trigonal Ga₄SeS₃ in P3m1
functional: PBE+D3(BJ)
lattice constant a: 3.650 Å
lattice constant c: 15.59 Å

MgZnO₂, slab model of the (010) surface, ~11 Å slab cut parallel to the {10-10} planes of the hexagonal parent structure
functional: DFT (PBEsol)
lattice constant a: 3.273 Å
lattice constant b: 5.161 Å
mean distance to the nearest neighbour: 1.931 Å
height between the outermost atoms: 9.340 Å

rhombohedral MoSn₃S₈ in R3̄m, Sb_{Sn}, site fraction 1/6
functional: r2SCAN meta-GGA
lattice constant a: 7.410 Å
lattice constant c: 17.75 Å
mean distance from the doped site to its 6 nearest neighbours: 2.620 Å
change in volume per atom: 0.656 %

hexagonal Fe₂SnGe in P6̄m2, Ga_{Sn} (site 3 of 3), 11.1% Ga doping
functional: DFT (PBEsol)
lattice constant a: 4.979 Å
lattice constant c: 8.643 Å
mean distance from the doped site to its 9 nearest neighbours: 2.602 Å
change in volume per atom: -1.129 %

beta-tin-type InSb in I-4m2, Sn substituting for Sb, under -0.8% of biaxial strain in the (001) plane, 12.5% Sn
functional: DFT (PBEsol)
lattice constant a: 5.763 Å
lattice constant c: 3.189 Å
mean distance from the doped site to its 6 nearest neighbours: 3.051 Å
change in volume per atom: 0.354 %

Sc3Al2N5 in C2/m
functional: DFT (PBEsol)
lattice constant a: 10.14 Å
lattice constant b: 3.065 Å
lattice constant c: 7.482 Å

trigonal Ga₂AlN₃ in P3m1, Sn_{Al} (site 2 of 2), 25% Sn doping
functional: DFT (PBE)
lattice constant a: 3.213 Å
lattice constant c: 15.93 Å
mean distance from the doped site to its 4 nearest neighbours: 2.205 Å
change in volume per atom: 4.231 %

La2Ni2I in P-6m2
functional: DFT (PBEsol)
lattice constant a: 4.061 Å
lattice constant c: 8.695 Å
density: 6.981 g/cm³
mean distance to the nearest neighbour: 2.816 Å
shortest distance between two atoms: 2.345 Å
measured: a = 4.139, c = 8.814 Å (296 K, X-ray diffraction)

monoclinic GeSi₃ in C2, Sb_{Ge}, 25% Sb doping
functional: DFT (PBE)
lattice constant a: 9.557 Å
lattice constant b: 6.806 Å
lattice constant c: 6.799 Å
mean distance from the doped site to its 4 nearest neighbours: 2.648 Å
change in volume per atom: 2.811 %

Pt₂Se₃Te, two-dimensional crystal
functional: PBE+D3(BJ)
lattice constant a: 3.816 Å
lattice constant b: 6.602 Å
mean distance to the nearest neighbour: 2.562 Å
height between the outermost atoms: 7.688 Å
mean distance from Se to its 3 nearest neighbours: 2.552 Å

rhombohedral Ge₂BiSbTe₅ in R3m, As_{Te} (site 5 of 5), 5% As doping
functional: r²SCAN+rVV10
lattice constant a: 4.203 Å
lattice constant c: 53.86 Å
mean distance from the doped site to its 3 nearest neighbours: 2.579 Å
change in volume per atom: -1.915 %

HfSi3O8 in P2/m
functional: DFT (PBE)
lattice constant a: 4.388 Å
lattice constant b: 2.843 Å
lattice constant c: 8.917 Å
β of the conventional cell: 90.19 °

GaTe (gallium(II) telluride), two-dimensional crystal
functional: r2SCAN meta-GGA
lattice constant a: 4.086 Å
mean distance to the nearest neighbour: 2.554 Å
height between the outermost atoms: 4.951 Å
mean distance from Ga to its 4 nearest neighbours: 2.614 Å

tetragonal strontium dicarbide, Ba_{Sr}, site fraction 1/8
functional: r2SCAN meta-GGA
lattice constant a: 4.139 Å
lattice constant c: 6.863 Å
mean distance from the doped site to its 10 nearest neighbours: 3.016 Å
change in volume per atom: 2.728 %

orthorhombic In₂GaAlP₄ in Pmm2
functional: DFT (PBE)
lattice constant a: 4.042 Å
lattice constant b: 8.084 Å
lattice constant c: 5.749 Å

orthorhombic LuLaTe₆ in Amm2
functional: PBE+D3(BJ)
lattice constant a: 4.308 Å
lattice constant b: 4.305 Å
lattice constant c: 25.52 Å
density: 7.576 g/cm³
mean distance to the nearest neighbour: 3.102 Å
mean spacing of the layers: 12.76 Å

TiGe in P63/mmc
functional: DFT (PBE)
lattice constant a: 4.449 Å
lattice constant c: 5.064 Å
density: 4.610 g/cm³
mean distance to the nearest neighbour: 2.532 Å
shortest distance between two atoms: 2.532 Å
measured: TiGe (orthorhombic, Pmm2): density 5.86 g/cm³

tetragonal WMoO₆ in P4cc
functional: DFT (PBEsol)
lattice constant a: 5.212 Å
lattice constant c: 7.933 Å

tetragonal K₈Ta₄Sb₄O₂₃N in P4mm
functional: DFT (PBEsol)
lattice constant a: 7.965 Å
lattice constant c: 7.972 Å

rutile-type ZrO2 in P42/mnm
functional: r2SCAN meta-GGA
lattice constant a: 4.870 Å
lattice constant c: 3.260 Å
density: 5.293 g/cm³
mean distance to the nearest neighbour: 2.106 Å
shortest distance between two atoms: 2.106 Å
measured: ZrO2 (baddeleyite, P21/c): density 5.7 g/cm³ (specific gravity)

trigonal MnFe₅Se₆ in P3̄m1, Sb_{Se} (site 2 of 3), site fraction 1/18
functional: DFT-LDA
lattice constant a: 3.592 Å
lattice constant c: 15.02 Å
mean distance from the doped site to its 6 nearest neighbours: 2.533 Å
change in volume per atom: 2.881 %

Sn3S2Se4 in C2/m
functional: r²SCAN+D3(BJ)
lattice constant a: 6.527 Å
lattice constant b: 11.30 Å
lattice constant c: 6.166 Å
density: 5.374 g/cm³
mean distance to the nearest neighbour: 2.633 Å
β of the conventional cell: 90.33 °

hexagonal VSSe in P6₃mc
functional: PBE+D3(BJ)
lattice constant a: 3.217 Å
lattice constant c: 11.96 Å
density: 5.020 g/cm³
mean distance to the nearest neighbour: 2.388 Å
mean spacing of the layers: 5.978 Å

YInN2 in Imm2, Ti substituting for Y (site 3 of 4), 1 in 8
functional: DFT (PBE)
lattice constant a: 4.812 Å
lattice constant b: 4.815 Å
lattice constant c: 19.08 Å
mean distance from the doped site to its 6 nearest neighbours: 2.260 Å
change in volume per atom: -1.288 %